DFT results

Q: What does GGA-PBEsol give for zincblende indium monoantimonide (uniaxial strain ε = -1.2% along [001]) (remark: without LO-TO splitting)?
A: The maximum zone-center phonon frequency (no LO-TO splitting) is 174 cm⁻¹.
As measured, unstrained InSb (F-43m) has a highest zone-centre phonon of 184.8 cm⁻¹.

Q: What does GGA-PBEsol give for Pb2CdS2Se (P-3m1) (remark: without LO-TO splitting)?
A: The maximum zone-center phonon frequency (no LO-TO splitting) is 238 cm⁻¹.

Q: What does HSE give for K2H2Se (C2/c, monoclinic) (using the K2H2Te cell parameters) (remark: without LO-TO splitting)?
A: The maximum zone-center phonon frequency (no LO-TO splitting) is 4299 cm⁻¹.

Task: estimate the r²SCAN result for SrVF6 (R-3m) (+2% biaxial strain in the (11-20) plane) (remark: doubtful: the cells may differ in a second way, such as a distortion that only some of them made, so their differences needn't come from the stated change; without LO-TO splitting).
Answer: maximum zone-center phonon frequency (no LO-TO splitting) 631 cm⁻¹

Q: What does HSE give for the titanium silicide Ti3Si (Pm-3n, cubic) (using the V3Si cell parameters) (remark: without LO-TO splitting)?
A: The maximum zone-center phonon frequency (no LO-TO splitting) is 401 cm⁻¹.

Task: estimate the GGA-PBEsol result for intermetallic Pd3Hg (I4/mmm, tetragonal) (remark: without LO-TO splitting).
Answer: maximum zone-center phonon frequency (no LO-TO splitting) 198 cm⁻¹

Task: estimate the rVV10 result for Mo2SSeTe2 (R3m, rhombohedral) (+1.2% equibiaxial strain in (0001)) (remark: without LO-TO splitting).
Answer: maximum zone-center phonon frequency (no LO-TO splitting) 378 cm⁻¹

Q: What does GGA-PBEsol give for Cd4S3Te (R3m, rhombohedral) (remark: without LO-TO splitting)?
A: The maximum zone-center phonon frequency (no LO-TO splitting) is 289 cm⁻¹.